DFT results

Compound  Symmetry  Method  Volume [Å³ per atom]  observed
Ti5In2Si2  Cmce, #64  r2SCAN  17.5  -
ZnGa4  Fmmm, #69  r2SCAN  17.5  -
HoRh3B2  P6/mmm, #191  r2SCAN  13.0  -
HfPd8Sb2  Immm, #71  r2SCAN  16.9  -
Hf2Se3  C2/c, #15  r2SCAN  22.4  -
RbYMgTe3  P21/m, #11  r2SCAN+rVV10  36.8  -
RbGeCl3  P21/m  r2SCAN+rVV10  29.6  volume 30.86 Å³/atom (diffraction)
ScTaRh2Bi2  Pmn21  r2SCAN  21.2  -
Zr2MnAg  P4/mmm, #123  r2SCAN  19.4  -
BaMg7Ag5  Imm2, #44  r2SCAN  21.7  -
Ti2ReZn  P4/mmm, #123  r2SCAN  15.2  -
Sc2ZrCo9  R-3m, #166  r2SCAN  13.2  -
TlPdInCl6  P312, #149  r2SCAN+rVV10  28.4  -
CsRb3Os2O8  P-3m1  r2SCAN  22.1  -
Rb2K3NpO6  C2/m, #12  r2SCAN  19.3  -
TaWTeSe3  Pm  r2SCAN+rVV10  22.8  -
Sr2PdCu4Sb3  P-4m2  r2SCAN  21.0  -
Cs2AuH5  I4mm, #107  r2SCAN  23.2  -
Cs5AsS4Br2  Amm2, #38  r2SCAN+rVV10  40.7  -
CaPu(BO3)2  R-3  r2SCAN+U  12.2  -
Cs2U3Po2O14  P-1, #2  r2SCAN  19.1  -
La2CoGe3  P6/mmm, #191  r2SCAN  22.4  -
Ni8SiAs2  C2/m, #12  r2SCAN  11.4  -
Y2Co5Si4  Fmmm, #69  r2SCAN  14.3  -